- cubic NaSrB12 in Fm-3m: r²SCAN, with faces that a learned potential relaxed and DFT didn't energy of formation of a 5 nm nanocrystal based on surface slabs optimised with an ML potential instead of DFT -0.143 eV per atom
- hexagonal PrPd2Ga3(11-20) surface in P6/mmm: DFT-r2SCAN work function Φ 4.1 eV
- Ca4Sb2O9 in P-3c1: DD-r²SCANH with spin-orbit coupling DD-r²SCANH Eg(min. direct) − Eg(fundamental) 0.06 eV
- tetragonal CuInSnSe4 in I-4: r²SCAN+rVV10 E_f -0.5 eV per atom
- monoclinic LuMoO4 in C2/c: DFT-HSE06 calculated minimum direct energy gap 1.58 eV, calculated energy gap including spin-orbit interaction 1.51 eV
- orthorhombic Li2B3O4F3 in P212121: the Bethe-Salpeter equation for an X-ray absorption spectrum (on r²SCAN's bands) F K-edge XANES first-peak cross section (BSE) 2.14 Mb
- monoclinic GdBi4O8 in Cm: DFT-r2SCAN (remark: the magnetic order is undecided) net spin moment 0.0 μ_B/atom
- α-mercurous molybdate: r²SCAN+D4 density 8.23 g/cm³, formation energy with respect to competing phases -23 meV per atom
- rhombohedral KLaSe2 in R-3m: DFT-r2SCAN net spin moment 0.0 μ_B/atom
- high-temperature clinoenstatite (magnesium metasilicate): DFT-r2SCAN average volume per atom 11 Å3/atom; vs measured: MgSiO3 (Pbca): volume 10.42 Å³/atom (diffraction)
- tetragonal V5Mn4Ru in P4/mmm: DFT-r2SCAN net spin moment 0.0 μ_B/atom
- orthorhombic BaFe2OS2 in Pmmn: DFT-r2SCAN net spin moment 0.0 μ_B/atom